DFT results

With DFT (LDA), we obtain for Tl2HgSiSe4 [I-42m] (under 0.5 GPa) a mean atomic volume of 24.7 Å³ per atom.

Calculations on IBr3Cl4 [Pm] with r2SCAN+D3(BJ) yield a mean atomic volume of 32.9 Å³ per atom.

Calculations on rubidium rhodium telluride (RbRhTe2) [P-3m1] with DFT-PBEsol yield a mean atomic volume of 28.8 Å³ per atom.

With DFT-PBEsol, we obtain for the Mg-Sn compound MgSn2 [R32] a mean atomic volume of 24.6 Å³ per atom.

Calculations on CdZn6O7 [R3m] with DFT-PBEsol yield a mean atomic volume of 12.3 Å³ per atom.

As measured, Bi2O2Se (I4/mmm) has a volume of 18.49 Å³/atom (diffraction). With DFT-HSE06, we obtain for Bi2O2Se [I4/mmm] a mean atomic volume of 18.4 Å³ per atom.

Calculations on Ba2Sr2AsSe2I [P2/m] with rev-vdW-DF2 yield a mean atomic volume of 36.5 Å³ per atom.

Calculations on BaCdOPo [P63mc] (+1.5% isotropic strain within the (10-10) plane) with PET-MAD-S 1.6 (machine-learned potential) yield a mean atomic volume of 29.5 Å³ per atom.

With DFT-PBEsol, we obtain for LaNiO2 [P4/mmm] a mean atomic volume of 12.6 Å³ per atom.

Calculations on Ag3SbTe4 [I-42m] with DFT-r2SCAN yield a mean atomic volume of 33.2 Å³ per atom.

In the lab, PbO (P4/nmm) shows a volume of 19.64 Å³/atom (diffraction). With vdW-DF3-opt2, we obtain for PbO [P213] a mean atomic volume of 19.5 Å³ per atom.

Calculations on the Ta-Cu-Al compound Ta2CuAl3 [R-3m] with EAM (force field) (remark: doubtful: it relaxed to a cell whose proportions differ from the given one's by over 8%) yield a mean atomic volume of 16.1 Å³ per atom.

With DFT-PBEsol, we obtain for lanthanum aluminum silicide (La2Al3Si) [Pmm2] a mean atomic volume of 23.5 Å³ per atom.

With DFT-PBEsol, we obtain for ordered In0.5Ga0.5P0.5Sb0.5 [P2221] a mean atomic volume of 26.8 Å³ per atom.

With HSE12s, we obtain for Ga2SSe2 [Imm2] a mean atomic volume of 24.5 Å³ per atom.

Measurements on unstrained Pt3Ag (Pm-3m) find a volume of 14.83 Å³/atom (diffraction). With DFT-HSE06, we obtain for L12 Pt3Ag [Pm-3m] (+2.4% biaxial strain in the (001) plane) a mean atomic volume of 15.7 Å³ per atom.

Measurements on unstrained Si3N4 (P63/m) find a volume of 10.42 Å³/atom (diffraction). Calculations on spinel silicon nitride (+2% isotropic strain within the (111) plane) with DFT-HSE06 yield a mean atomic volume of 8.5 Å³ per atom.

Calculations on yttrium rhodium telluride (YRhTe) [F-43m] with DFT-r2SCAN yield a mean atomic volume of 22.9 Å³ per atom.

With DFT-r2SCAN, we obtain for the V-Al compound VAl [Cmcm] a mean atomic volume of 14.2 Å³ per atom.

With optB88-vdW, we obtain for the Sr-Zn-Pt-Sn compound SrZnPt2Sn [I-4m2] a mean atomic volume of 21.9 Å³ per atom.

Calculations on Zr2TiNbN4 [P3m1] with vdW-DF3-opt2 yield a mean atomic volume of 11.0 Å³ per atom.

Calculations on BaSrCuO2Se [I4/mmm] with OFR2 yield a mean atomic volume of 18.5 Å³ per atom.

Calculations on the Ba-Pt compound BaPt5 [P6/mmm] with r2SCAN+D3(BJ)-ATM yield a mean atomic volume of 19.2 Å³ per atom.

Calculations on molybdenum dinitride [P-6m2] (under 16 GPa) with PET-MAD-S 1.6 (machine-learned potential) yield a mean atomic volume of 8.9 Å³ per atom.

Calculations on monoclinic aluminum niobate (+1% isotropic strain within the (001) plane) with DFT-PBEsol yield a mean atomic volume of 11.9 Å³ per atom.

Calculations on zirconium vanadium arsenide (ZrVAs2) [P63mc] with r2SCAN+D3(BJ) (remark: not the ground state) yield a mean atomic volume of 18.6 Å³ per atom.

With r2SCAN+D3(BJ), we obtain for magnesium aluminum indium sulfide (MgAlInS4) [P222] a mean atomic volume of 23.1 Å³ per atom.

With DFT-PBEsol, we obtain for HfSnGe2O8 [Cm] a mean atomic volume of 12.2 Å³ per atom.

Calculations on cobalt platinum silicide (Co3PtSi8) [Pm-3m] with HISS yield a mean atomic volume of 12.9 Å³ per atom.

With r2SCAN+rVV10, we obtain for NiIn2 [P4/mmm] a mean atomic volume of 19.2 Å³ per atom.

As measured, unstrained CdCN2 (R-3m) has a volume of 13.10 Å³/atom (diffraction). Calculations on CdCN2 [R-3m] (-0.8% biaxial strain in the (11-20) plane) with TM yield a mean atomic volume of 13.2 Å³ per atom.

With PET-MAD-S 1.6 (machine-learned potential), we obtain for ordered Sr1.75Ca0.25N [R3m] a mean atomic volume of 28.6 Å³ per atom.